Simulation summary

HSE06 gives BaMgZnGa2 [I-4m2, tetragonal] (ε_[110] = -1%, uniaxial) a density of states within about 0.2 eV of the Fermi energy of 0.387 states/eV per atom, a strain energy of 0.378 meV/atom and an applied uniaxial stress (σ > 0 for tension) of -0.594 GPa.
HISS gives InBi5S2Se2Te5 [Cm] a theoretical bandgap of 1.13 eV.
PBEsol gives MnRu2As [Fm-3m, cubic] (remark: without LO-TO splitting) a highest-frequency Γ mode without LO–TO splitting of 254 cm⁻¹.
r²SCAN+rVV10 gives TiPt2Se4Te2 [P-3m1, trigonal] (ε_[11-20] = -1%, uniaxial) a theoretical bandgap of 0.00 eV.
PET-OMAD-S (machine-learned potential) predicts that Sr2Mg2SiGe [P4mm] (-1.5% uniaxial strain along [110]) has a mean atomic volume of 25.1 Å³/atom.
EAM (force field) predicts that Ta2CuAl3 [R-3m, rhombohedral] (remark: doubtful: it relaxed to a cell whose proportions differ from the given one's by over 8%; without LO-TO splitting) has a highest-frequency Γ mode without LO–TO splitting of 443 cm⁻¹.
GW (G₀W₀@r²SCAN) gives SnPtSe4 [Imma, orthorhombic] a theoretical bandgap of 1.08 eV.
r2SCAN gives Lu3InN [Pm-3m, cubic] (keeping the Sc3InN lattice) a bulk resistivity at room temperature of 17.0 micro-ohm cm.
r²SCAN+D3(BJ) gives YSc2Ga2N5 [R-3m, rhombohedral] a mean atomic volume of 11.1 Å³/atom.
PET-OMat-S (machine-learned potential) predicts that Pb3Zn2Se2Te3 [R3m, rhombohedral] (keeping the Hg3Zn2Se2Te3 lattice) (remark: without LO-TO splitting) has a highest-frequency Γ mode without LO–TO splitting of 223 cm⁻¹.
PBEsol gives CdZn2HgSTe3 [Amm2, orthorhombic] a G_VRH of 18.26 GPa, an isotropic Young's modulus in the Voigt–Reuss–Hill (VRH) scheme of 48.78 GPa, a highest zone-center phonon frequency of the computed cell of 256.1 cm⁻¹, an energy relative to the composition-weighted average of CdHg3STe3 and CdZn3STe3 in their Amm2 forms of 11.46 meV/atom, a Poisson's ratio (Voigt–Reuss–Hill average) of 0.336 and a longitudinal sound velocity vl (polycrystalline) of 3.438 km/s.
HSE06 gives Ca2ZnNi2 [Immm, orthorhombic] a softest optical mode frequency at q = 0 (negative if unstable) of 93.84 cm⁻¹.
r2SCAN predicts that HfTiIr2 [Imma, orthorhombic] has a formation enthalpy of -0.95 eV/atom.
PBEsol gives CoIr5Ni3 [P31m, trigonal] a bulk elastic modulus of 304 GPa.
mBEEF gives FeNiAl2 [P4/mmm, tetragonal] (keeping the FePdAl2 lattice) a density of states within about 0.2 eV of the Fermi energy of 0.387 states/eV per atom and an average vF of 4.150 10⁵ m/s.
HSE06 gives TiNbMoGa [P4mm, tetragonal] a mean atomic volume of 16.0 Å³/atom.
PBEsol gives Ti4C5 [I4/m, tetragonal] (remark: without LO-TO splitting) a highest-frequency Γ mode without LO–TO splitting of 616 cm⁻¹.
TPSS gives LiYTe2 [P4/mmm, tetragonal] a mean atomic volume of 28.4 Å³/atom.
HSE06 predicts that WCrB2 [Amm2, orthorhombic] has a softest optical mode frequency at q = 0 (negative if unstable) of 222.3 cm⁻¹.
HSE06 predicts that HfZr2Ru3 [P4/mmm] (-4.5% uniaxial strain along [001], other dimensions held) has a softest optical mode frequency at q = 0 (negative if unstable) of 88.73 cm⁻¹.
Experiment gives PrPt5 (P6/mmm) a volume of 18.10 Å³/atom (diffraction). PBEsol gives PrPt5 [P6/mmm] a mean atomic volume of 17.9 Å³/atom.
PBEsol gives LaBiAl2O6 [R3, rhombohedral] a mean atomic volume of 10.8 Å³/atom.
PET-OMAD-S (machine-learned potential) gives BaSrAg2As2 [P-3m1, trigonal] a C44 of 28.78 GPa, a Poisson's ratio (Voigt–Reuss–Hill average) of 0.245, a longitudinal sound velocity vl (polycrystalline) of 3.805 km/s, an aggregate shear-wave velocity VS of 2.211 km/s and an elastic Debye temperature θD of 248.3 K.
PET-OMat-S+D3(BJ) (machine-learned potential) predicts that GaSCl [R3m, rhombohedral] has a mean atomic volume of 23.5 Å³/atom.
GFN1-xTB (tight binding) gives fcc iridium (+1.6% (111) biaxial strain) a strain energy of 9.028 meV/atom and a ⟨σ∥⟩ (tension positive) of 5.588 GPa.
Experimentally, unstrained Ta (Im-3m) has a resistivity of 12.45 μΩ cm (293 K) and an electron–phonon coupling constant of 0.7 (empirical, from tunnelling and Tc data). Experimentally, unstrained Ta (bcc, Im-3m) has a resistivity of 13.1 μΩ cm (300 K). r2SCAN predicts that Ta [Im-3m] (+2.4% uniaxial strain along [111]) (remark: doubtful: two programs disagree under PBEsol) has a phonon-limited basal-plane resistivity at room temperature of 15.76 micro-ohm cm, a phonon-limited resistivity along the c axis at room temperature of 15.53 micro-ohm cm and an EPC constant λ of 1.086.
MS-B86bl predicts that Al3Pt [Pm-3m] has a formation enthalpy of -0.51 eV/atom.
r2SCAN predicts that Ta2VFeCo2 [C2/m] has a mean atomic volume of 12.9 Å³/atom.
WC predicts that RbLi2InBr5Cl [P1] (at 4 GPa) has a theoretical lowest direct bandgap of 2.923 eV.
BEEF-vdW gives LuHfGe4 [Pm, monoclinic] a density of states within about 0.4 eV of the Fermi energy of 0.311 states/eV per atom.
PBEsol gives AuSbO4 [I-4, tetragonal] (remark: doubtful: two programs disagree under PBEsol) a directionally averaged hole effective mass (harmonic mean) of 2.302 m_0.
As measured, Sr3As2 (phase not stated) has a formation enthalpy of -147.3 kcal/mol (298 K). HSE06 gives strontium arsenide [P-3m1, trigonal] (remark: doubtful: it relaxed to a cell whose proportions differ from the given one's by over 8%) a formation enthalpy of -1.24 eV/atom.